Simulation summary

LDA run on zinc-blende GaP finished: calculated E_gap = 1.44 eV; vs experiment: band gap 2.3 eV (p-type)
SevenNet-0+D3(BJ) (machine-learned potential) run on Mg2Pd3O8 [P6_3mc, No. 186], neutral O vacancy defect (Vac_O) (next to 3 Pd), 26-atom supercell, referenced to the pure elements finished: formation enthalpy = 1.18 eV
PBE run on SnPbSe2 [P4/mmm] (remark: doubtful) finished: modulus of rigidity (Hill average) = 27.54 GPa, aggregate Young's modulus Y (VRH) = 69.45 GPa, Poisson's ratio from the Hill-averaged bulk and shear moduli = 0.261, aggregate compressional wave velocity VP = 3.495 km s⁻¹, polycrystalline transverse sound velocity = 1.988 km s⁻¹, Debye characteristic temperature from elastic data = 214.6 K
PBEsol run on cubic CdSe [F-43m, No. 216] finished: mean atomic volume = 28.0 A^3/atom; vs experiment: CdSe (P63mc): volume 28.05 Å³/atom (diffraction)
WC run on Al2InF9 [P-3m1, No. 164] finished: enthalpy of formation = -3.17 eV per atom
PET-OMat-S (machine-learned potential) run on NiPtAs4 [P2_1/c, No. 14] finished: enthalpy of formation = -0.36 eV per atom
LAK run on ScGaN2 [P3m1, No. 156], (11-20) facet, 5.0 Å thick film finished: ionisation energy = 4.60 eV
r2SCAN+rVV10 run on ScAlN2 [Pna2_1, No. 33], neutral Al vacancy defect (Vac_Al), calculated in a cell of 32 atoms finished: total spin magnetic moment of the cell = 3 μ_B, largest local spin magnetic moment μ_spin = 0.511 μ_B
PBE run on chalcopyrite AgInTe2, (110) facet, 4.6 Å thick film finished: ionisation energy = 5.41 eV
PW91 run on BaSrH3NO6 [P-6, No. 174] finished: calculated E_gap = 2.65 eV
optB86b-vdW run on TaSiCSn [Pmm2, No. 25] finished: electronic DOS in a window of about ±0.4 eV centered on the Fermi energy = 0.482 states/eV per atom
Stillinger-Weber (force field) run on Zn4Te3Se [Amm2, No. 38] finished: Debye characteristic temperature from elastic data = 240.7 K
LDA run on AlB2-type MgB2 [P6/mmm], neutral H interstitial, 24-atom cell finished: electronic DOS in a window of about ±0.4 eV centered on the Fermi energy = 0.199 states/eV per atom
LDA run on rhombohedral BiI3 [R-3, No. 148], free-standing 2D crystal, layer count 2 finished: electron affinity = 4.27 eV
PBEsol run on Ge4Te3Se, free-standing 2D crystal finished: electron affinity = 3.52 eV
PBEsol run on MgCd3Te4 [R3m, No. 160], As incorporated on the Te sublattice (As_Te) (site 1 of 4), 6.25% As substitution finished: lattice parameter a = 4.547 Å, length of lattice vector c = 44.83 Å, average distance from the dopant site to its 4 nearest neighbors = 2.590 Å, change in average atomic volume = -1.510 %